Calculated properties

formula  symmetry  theory  ρλ [10⁻¹⁶ Ω m²]  ρ × λ (best axis) [10⁻¹⁶ Ω m²]  ρλ along the worst axis [10⁻¹⁶ Ω m²]  current spin polarisation (positive for majority spin) [%]  measured
Sr-Au compound Sr₇Au₅  No. 12  r2SCAN+rVV10  35.9  32.4  39.7  0.00  -
Li2Ca2Cu15  R-3m  r²SCAN  12.6  10.8  13.7  0.00  -
Ta-Mo compound Ta₆Mo  No. 12  r²SCAN  6.5  4.5  10.1  0.00  -
Zr3Si  P42/n  r²SCAN  31.0  24.8  35.4  0.00  -
Ir-Au-In compound IrAuIn₄  No. 123  r²SCAN  10.9  10.5  11.9  0.00  -
PbTaSe₂ (lead tantalum selenide)  No. 187  r²SCAN  21.3  16.4  52.2  0.00  -
NbNiSi (niobium nickel silicide)  No. 62  r²SCAN  18.3  13.9  25.4  0.00  -
Nb-Fe compound Nb₈Fe  No. 69  r2SCAN+rVV10  10.8  10.2  11.4  0.00  -
PtGe₂ (platinum germanide)  No. 58  r²SCAN  17.3  14.2  19.7  0.00  -
TiAsTe  No. 71  r2SCAN+rVV10  89.3  64.5  141.1  0.00  -
Co  Fm-3m  r²SCAN  5.8  5.8  5.8  36  Co (P63/mmc): product of resistivity and mean free path 12.2 10⁻¹⁶ Ω m² (film, by Fuchs' model, Fuchs-Sondheimer fit of resistivity against thickness)
Hf₄S (hafnium sulfide)  No. 13  r²SCAN  25.0  19.5  29.4  0.00  -
Cu2Sb-type MnAlGe  P4/nmm  r²SCAN  20.0  18.8  20.7  43  -
Sr3YIr8  P-4m2  r²SCAN  26.6  25.7  28.8  0.00  -
Ho₅S₇ (holmium sulfide)  No. 12  r²SCAN  63.1  28.1  290.4  0.00  -
La₂CoSb₄ (lanthanum cobalt antimonide)  No. 115  r²SCAN  24.1  16.5  285.5  0.00  -
La-Ni-Rh compound LaNi₄Rh  No. 65  r²SCAN  13.0  11.6  13.9  -6  -
Sr3Mg2Sb4  C2/m  r2SCAN+rVV10  170.7  103.0  895.8  0.00  -
Co₂CuGe₂ (cobalt copper germanide)  No. 51  r²SCAN  11.7  6.5  28.0  5  -
layered perovskite Sr₂RuO₄  -  r²SCAN  33.0  22.5  475.8  -100  -
Mn-Pd-Al-Sn compound Mn₂Pd₄AlSn  No. 166  r²SCAN  12.0  11.3  13.8  45  -
C36 MgNi2  P63/mmc  r2SCAN+rVV10  13.4  11.0  23.9  10  -
Zr₃Cu₄Si₂ (zirconium copper silicide)  No. 189  r²SCAN  31.1  29.5  31.9  0.00  -
MnP-type PdGe  No. 62  r2SCAN+rVV10  15.6  13.4  20.0  0.00  -